Calculated properties

Crystal & Symmetry & System & Method & Remark & Result & experiment \\
\hline
Ba2PbSnO6 & P4/mmm & -2.25% biaxial strain in the (001) plane & DFT (PBEsol) & - & density of states within about 0.2 eV of the Fermi level 0.024 states/eV per atom; mean in-plane stress, positive in tension -7.217 GPa & - \\
ScInN2 & R-3m & +2.4% biaxial strain in the (0001) plane & DFT (PBE) & - & computed smallest direct gap 2.196 eV & - \\
Bi$_2$Sb$_4$Te$_9$ & - & isolated sheet, +2% equibiaxial in-plane strain & HSE06@PBE & - & computed smallest direct gap 1.212 eV & - \\
Co$_2$NiIn & I4/mmm, no. 139 & (001) in-plane biaxial strain of +2.4% & DFT (PBE) & - & net moment 0.78 μB/atom & - \\
MnFePd$_3$Ni$_3$ & Pmm2, no. 25 & ε = +2.4% along [001], all other strain components zero & DFT (PBEsol) & - & density of states within about 0.2 eV of the Fermi level 0.726 states/eV per atom; spin polarisation near the Fermi level -40.42 %; largest spin moment on one atom 3.635 μB; energy relative to the unstrained cell 5.655 meV/atom; uniaxial stress, positive in tension 6.069 GPa & - \\
Co$_3$NiSi$_4$ & R3, no. 146 & (0001) in-plane biaxial strain of +0.75% & GFN1-xTB (tight binding) & - & energy relative to the unstrained cell 1.037 meV/atom; mean in-plane stress, positive in tension 1.697 GPa & - \\
ferroelectric orthorhombic zirconia & - & uniaxial strain ε = -2.4% along [100] & rigid-ion Morse (force field) & - & volume 11.3 Å³/atom & unstrained ZrO2 (Pca21): volume 11.28 Å³/atom (diffraction) \\
Ru2Co2NiSi10 & Cm & - & DFT (PBEsol) & - & density of states within about 0.4 eV of the Fermi level 0.348 states/eV per atom & - \\
LuAP (LuAlO$_3$) & Imma, no. 74 & [100], [010] shear strain component = +1.5% & PBE0@PBE & - & computed smallest direct gap 7.118 eV & - \\
NaI & Fm-3m & -4.5% uniaxial strain along [111], other dimensions held & DFT (PBEsol) & doubtful; without LO-TO splitting & top optical phonon 144 cm-1 & NaI (Fm-3m): highest zone-centre phonon 115 cm⁻¹ (film, far-infrared transmission) \\
CsYSn2O6 & I-42m & - & DFT-LDA & - & computed band gap 0.76 eV & - \\
rock-salt zirconium carbide & - & uniaxial strain ε = +4.5% along [001] & PET-MAD-S 1.6 (machine-learned potential) & without LO-TO splitting & top optical phonon 421 cm-1 & unstrained ZrC (Fm-3m): zone-centre TO phonon 13 THz (zone-centre optical mode, TO and LO not distinguished) \\
NbNO & I4$_1$md, no. 109 & - & PET-OMat-S (machine-learned potential) & - & volume 13.7 Å³/atom & NbNO (P21/c): volume 10.65 Å³/atom (diffraction) \\
Fe$_3$AlGe & Pm$\bar{3}$m, no. 221 & - & PET-OMat-S (machine-learned potential) & - & lowest optical phonon at the zone centre (negative if imaginary) -150.3 cm⁻¹ & - \\
SiZrO$_4$ & I$\bar{4}$m2, no. 119 & (001) in-plane biaxial strain of -1.2% & SevenNet-l3i5 (machine-learned potential) & without LO-TO splitting & top optical phonon 779 cm-1 & unstrained SiZrO4 (zircon, tetragonal, I41/amd): highest zone-centre phonon 1008 cm⁻¹ (Raman spectroscopy) \\
Sn$_3$Bi$_2$ & Pn$\bar{3}$m, no. 224 & uniaxial strain ε = +3% along [111] & DFT (PBE) & - & energy relative to the unstrained cell 0.378 meV/atom; uniaxial stress, positive in tension 0.085 GPa & - \\
Y$_2$AlN$_3$ & P$\bar{3}$m1, no. 164 & pressure: 10 GPa & PET-OMat-S (machine-learned potential) & - & elastic constant C44 119.5 GPa & - \\
Si$_3$C$_2$Ge & Imm2, no. 44 & (001) in-plane biaxial strain of -3% & DFT (PBEsol) & - & lattice constant a 3.031 Å; lattice constant b 9.940 Å; lattice constant c 4.951 Å; density 4.028 g/cm³; mean distance to the nearest neighbour 1.956 Å; shortest distance from Ge to its first shell of neighbours 2.325 Å & - \\
BiSbSeTe$_2$ & - & isolated sheet, uniaxially strained by +3% along a shortest lattice vector & DFT (PBEsol) & doubtful & hole mass (harmonic mean over directions) 0.602 m_e & - \\
Ge$_2$CO$_6$ & C222, no. 21 & pressure: 5 GPa & DFT (PBE) & - & computed smallest direct gap 3.497 eV & - \\
Bi$_2$TeI & R$\bar{3}$m, no. 166 & (0001) in-plane biaxial strain of -1.5% & CHGNet 0.3.0+D3(BJ) (machine-learned potential) & - & volume 35.4 Å³/atom & - \\
Ti2S3Se & - & sheet & DFT-LDA & - & computed smallest direct gap 0.289 eV & - \\
magnesium germanium nitride (MgGeN$_2$) & P3m1, no. 156 & - & RPBE & - & energy of formation -0.31 eV/atom & - \\
CdZnS2 & P3m1 & - & DFT (PBEsol) & without LO-TO splitting & top optical phonon 325 cm-1 & - \\
NiAuIn & P6$_3$/mmc, no. 194 & - & DFT (r2SCAN) & - & density of states within about 0.2 eV of the Fermi level 0.541 states/eV per atom & - \\
InGa$_2$Al$_3$N$_6$ & Cm, no. 8 & ε = +1% along [001], all other strain components zero & PET-OMAD-S (machine-learned potential) & - & energy relative to the unstrained cell 1.188 meV/atom; uniaxial stress, positive in tension 3.311 GPa & - \\
Au2Sn & P63/mmc & - & DFT (PBEsol) & - & volume 19.8 Å³/atom & - \\
RbLaAl2Ge2 & Pmm2 & on the lattice of CsLaAl2Ge2 & DFT-LDA & - & computed band gap 0.00 eV & - \\
Co$_2$NiSi$_6$ & P$\bar{3}$m1, no. 164 & pressure: 12 GPa & DFT-LDA & - & density of states within about 0.2 eV of the Fermi level 0.207 states/eV per atom & - \\
TiSnS4 & Imma & - & DFT (PBE) & - & longest distance from Ti to its first shell of neighbours 2.495 Å & - \\
Co$_3$Cu & P$\bar{6}$m2, no. 187 & - & PET-OMat-S (machine-learned potential) & - & volume 11.1 Å³/atom & - \\
K2CdF2I2 & P4/mmm & - & r2SCAN+D3(BJ) & - & energy of formation -2.13 eV/atom & - \\